Calculated properties

compound	symmetry	case	expt.	functional	remark	result
intermetallic LuLaPt₂Bi₂	R3m, no. 160	-	-	SevenNet-l3i5 (machine-learned potential)	-	bulk modulus 80 GPa
WSSe	P3m1, no. 156	-	WSSe (alloy, P63/mmc): optical gap 1.77 eV (1 layer, micro-photoluminescence peak)	r²SCAN+D3(BJ)	-	computed smallest direct gap 1.220 eV
W3S4Se2	Cm	sheet, 2 layers	-	PET-OMAD-S+D3(BJ) (machine-learned potential)	-	cleavage energy 0.94 J/m2
PtNiSi2	Pmc21	-	-	PBE	-	density of states within about 0.2 eV of the Fermi level 0.240 states/eV per atom
zinc zirconate(112̄0) surface	R3c, no. 161	slab thickness = 5.3 Å	-	revPBE	-	computed smallest direct gap 3.360 eV
Sb2SSeTe	R3m	Zn substituting for Sb (3-fold site), 1 in 14	-	PBE+D3(BJ)	-	lattice constant a 4.032 Å; lattice constant c 28.47 Å; mean distance from the doped site to its 3 nearest neighbours 2.313 Å; change in volume per atom -0.959 %
ordered BiSbSe₀.₅S₀.₅Te₂	-	two-dimensional crystal	-	PBEsol	-	energy of mixing from BiSbSeTe2 and BiSbSTe2 as such sheets 1.003 meV/atom
B2 PdAl	Pm-3m	neutral Al-on-Pd antisite, 32-atom cell, Al-rich	-	PBE	doubtful	defect formation energy 0.07 eV
SnSiO4	Cmmm	-	-	PBE+D3	-	computed widest gap near the Fermi level 1.970 eV; computed gap between filled and empty levels 1.970 eV
gamma-dimagnesium silicate	-	-	density 3.56 g/cm³ (ringwoodite), a = 8.071 Å (ringwoodite)	PBEsol	-	density 3.547 g/cm³; mean distance to the nearest neighbour 1.785 Å; lattice constant a 8.077 Å; mean distance from Si to its 4 nearest neighbours 1.673 Å
MgCd2ZnS2O2	Amm2	(110) surface, 8.7 Å film	-	PBE	-	mean distance to the nearest neighbour 2.091 Å; distance between the film's outermost nuclei 7.814 Å; shortest distance between two atoms 1.866 Å
Sr₂TiSnO₆ (strontium titanium tin oxide)	I4/m, no. 87	-	-	r2SCAN	-	volume 12.6 Å³/atom
iron orthotantalate	P2₁/c, no. 14	-	FeTaO4 (P42/mnm): ordered moment 2.96 μB (for Fe, 77 K)	PBE	-	largest spin moment on one atom 3.833 μB
ilmenite-type magnesium metastannate(112̄0) surface	-	slab thickness = 5.3 Å	MgSnO3 (phase not stated): optical gap 3.38 eV (film, direct allowed, spray-deposited from 1:1 Mg:Sn solution, annealed at 500 C, Tauc plot)	r²SCAN+D3(BJ)-ATM	-	computed band gap 2.64 eV
CaZnCd2O4	P-42m	-	-	PBE	-	density 5.183 g/cm³; mean distance to the nearest neighbour 2.099 Å; lattice constant a 5.006 Å; lattice constant c 5.041 Å; mean distance from Cd to its 4 nearest neighbours 2.222 Å; mean distance from Ca to its 4 nearest neighbours 2.240 Å
ordered In₀.₅Ga₀.₅Se	R3m, no. 160	two-dimensional crystal, 2-layer	-	optB88-vdW	-	computed smallest direct gap 1.114 eV
In₂AlAs₃ (indium aluminum arsenide)	Cc, no. 9	(0 1 0) facet, slab thickness = 6.4 Å	-	PBE	-	mean distance to the nearest neighbour 2.533 Å; distance between the film's outermost nuclei 4.845 Å; shortest distance between two atoms 2.460 Å
2H-CuInO2	P63/mmc	neutral Cu vacancy, 32-atom cell	-	PBE	-	net spin moment of the cell 1 μB; largest spin moment on one atom 0.116 μB
TiSnSe (titanium tin selenide)	P3m1, no. 156	point defect In_Sn, 11.1% In substitution	-	PBEsol	-	density of states within about 0.4 eV of the Fermi level 0.622 states/eV per atom
Si3H	-	sheet, with F for the outermost H	-	PBEsol	-	electron affinity 5.77 eV
CdZn2Se3	Imm2	(010) surface, 12.5 Å film	-	MACE-MPA-0 (machine-learned potential)	-	surface energy 0.30 J/m2
BiSbSeTe2	C2/m	-	-	MACE-MPA-0+D3(BJ) (machine-learned potential)	-	shear modulus (Hill average) 17.85 GPa; Young's modulus (Hill average) 45.51 GPa; Poisson's ratio (Hill average) 0.275
Si₃CGe₂(1 0 0) surface	Imm2, no. 44	slab thickness = 7.3 Å	-	PBE	-	surface energy 0.98 J/m2
intermetallic BeCd₂	C2/c, no. 15	-	-	PBEsol	-	volume 16.8 Å³/atom
In₂Mg₃SiO₈	P1, no. 1	neutral point defect V_O (site 6 of 8), 28 atoms per supercell	-	r2SCAN	-	computed widest gap near the Fermi level 1.719 eV; computed gap between filled and empty levels 1.719 eV
Zn₃S₂Se(1 0 0) surface	Imm2, no. 44	slab thickness = 5.7 Å	-	HSE06@PBE	-	electron affinity 3.27 eV
ordered Sc₀.₅In₀.₂₅Ga₀.₂₅N	I4/mmm, no. 139	-	-	PBEsol	-	shear modulus (Hill average) 128.9 GPa; Young's modulus (Hill average) 316.6 GPa
alpha-tin(II) oxide	-	two-dimensional crystal, 3-layer	-	PBE+D3(BJ)	-	mean distance to the nearest neighbour 2.245 Å; height between the outermost atoms 11.95 Å; mean spacing of the layers 4.797 Å
HfSeTe	P-3m1	sheet, 1 layer	-	PBE+D3(BJ)	-	cleavage energy 0.45 J/m2
Li2AgCd	F-43m	(100) surface, 4.6 Å film	-	PBEsol	-	surface energy 0.76 J/m2
ZrNiSi2	Pmn21	(010) surface, 11.4 Å film	-	PBE	-	computed band gap 0.00 eV
L-antimony(III) oxide fluoride	Pnma, no. 62	neutral point defect V_Sb, 24 atoms per supercell	-	PBE+D3(BJ)	-	mean outward shift of the defect site's first shell of neighbours 0.258 Å; largest shift of a host atom 1.025 Å